DFT results

r²SCAN gives a (11-20)-oriented surface of gallium aluminum phosphide (GaAl₂P₃) [P3m1, no. 156] (3.9 Å film) an electron affinity of 3.7 eV. DFT-LDA predicts that a 2D sheet of SnGeSeTe [Pm, no. 6] (3 layers) (remark: doubtful) has an electron affinity of 3.7 eV. HSE06@PBE predicts that a (100) film of SrZnPF (about 8 Å thick, with Cd for the outermost Zn) has an electron affinity of 2.9 eV. GGA-PBEsol gives a (10-10)-oriented surface of 4H-SiC (10.7 Å film, hydrogen-capped) an electron affinity of 2.5 eV. GGA-PBEsol predicts that a (11-20)-oriented surface of high-pressure rhombohedral KO₃Cl (17.1 Å film) has an electron affinity of 1.3 eV. PBE+D3(BJ) predicts that a sheet of In2Sb2S3Te3 [Cm] (1 layer) (remark: doubtful) has an electron affinity of 4.8 eV. r²SCAN gives a (001)-oriented surface of hafnium titanium oxide (HfTiO₄) [P2/c, no. 13] (7.6 Å film) an electron affinity of 3.5 eV. PBE+D3(BJ) predicts that a 2D sheet of CdI2-type HfS₂ (5 layers) has an electron affinity of 5.3 eV. GGA-PBE predicts that the (001) surface of CsBSe3 [P21/c] (5.9 Å film) has an electron affinity of 2.9 eV. In experiments on GeSe (Pnma), the electron affinity is 4.27 eV (ionisation energy less the band gap). DFT-LDA gives a 2D sheet of alpha-GeSe [Pnma, no. 62] (2 layers) an electron affinity of 3.7 eV. GGA-PBE predicts that a (100)-oriented surface of copper niobium oxide (CuNbO₃) [C2/m, no. 12] (7.6 Å film) has an electron affinity of 4.3 eV. As measured, La2O3 (P-3m1) has an electron affinity of 1.9 eV. HSE06@PBE predicts that a (0001)-oriented surface of hexagonal La₂O₃ (12.1 Å film) has an electron affinity of 1.0 eV. Experiment gives CdTe (cubic, F-43m) an electron affinity of 4.28 eV. PBE0@PBE predicts that a (110)-oriented surface of zinc-blende CdTe [F-43m, no. 216] (9.4 Å film) has an electron affinity of 3.4 eV. DFT-LDA predicts that the (010) surface of Al4As3F3 [Cm] (7.9 Å film) has an electron affinity of 4.0 eV. HSE predicts that a (110)-oriented surface of SiCO₄ [C222₁, no. 20] (9.0 Å film) has an electron affinity of 3.7 eV. Experiment gives SnO2 (P42/mnm) an electron affinity of 4.9 eV. HSE06@PBE gives a (100)-oriented surface of anatase-type SnO₂ (4.0 Å film) an electron affinity of 5.1 eV. PBE+D3 predicts that a 2D sheet of lead fluoride (PbF₄) [I4/mmm, no. 139] (3 layers) has an electron affinity of 8.3 eV. Experiment gives Sb2Se3 (Pnma) an electron affinity of 4.15 eV. DFT-LDA predicts that a 2D sheet of Sb₂Se₃ [Pnma, no. 62] (1 layer) has an electron affinity of 4.7 eV. PBE0@PBE predicts that the (001) surface of Al4GeO8 [C2/m] (15.1 Å film) has an electron affinity of 3.7 eV. revTPSS gives a (11-20)-oriented surface of indium gallium aluminum antimonide (In₂Ga₂AlSb₅) [R3m, no. 160] (6.8 Å film) an electron affinity of 4.6 eV. vdW-DF-C09 predicts that a 2D sheet of Sb₂SeTe₂ [R3m, no. 160] (2 layers) (remark: doubtful) has an electron affinity of 5.2 eV. PBE+D3(BJ) predicts that a (101)-oriented surface of Na₄SSe [P4/mmm, no. 123] (15.3 Å film) has an electron affinity of 1.7 eV. GGA-PBE gives a (11-20)-oriented surface of Ge₅SiC₂ [P3m1, no. 156] (7.2 Å film) an electron affinity of 4.3 eV. DFT-LDA gives a (100)-oriented surface of orthorhombic MgGeN₂ (5.6 Å film) an electron affinity of 3.6 eV. DFT-LDA gives a (001)-oriented surface of copper phosphide (CuP₂) [P2₁/c, no. 14] (13.7 Å film) an electron affinity of 5.4 eV. When SiO2 (amorphous) is measured, the electron affinity is 0.9 eV (300 K, approximate). DFT-LDA predicts that a (110)-oriented surface of stishovite (SiO₂) [P4₂/mnm, no. 136] (8.9 Å film) has an electron affinity of 4.4 eV. Experimentally, Ta2O5 (phase not stated) has an electron affinity of 3.3 eV. GGA-PBEsol gives a (110)-oriented surface of tantalum oxide (Ta₂O₅) [Cmmm, no. 65] (11.1 Å film) an electron affinity of 4.1 eV. HSE predicts that a (010)-oriented surface of SnSiO₄ [P2₁/c, no. 14] (6.8 Å film) has an electron affinity of 5.3 eV. In the lab, GaSe (phase not stated) shows an electron affinity of 3.35 eV. optB88-vdW predicts that a 2D sheet of γ-GaSe (2 layers) has an electron affinity of 4.3 eV. AM05 gives neutral antisite selenium on the sulfur sublattice in a sheet of HfSSe (36-atom cell) an electron affinity of 5.1 eV. r²SCAN gives a (010)-oriented surface of Al₅PAs₃Sb [Cm, no. 8] (8.1 Å film) an electron affinity of 4.1 eV. HSEsol gives a (001)-oriented surface of SiGe [Pmma, no. 51] (11.1 Å film, hydrogen-capped) an electron affinity of 3.4 eV.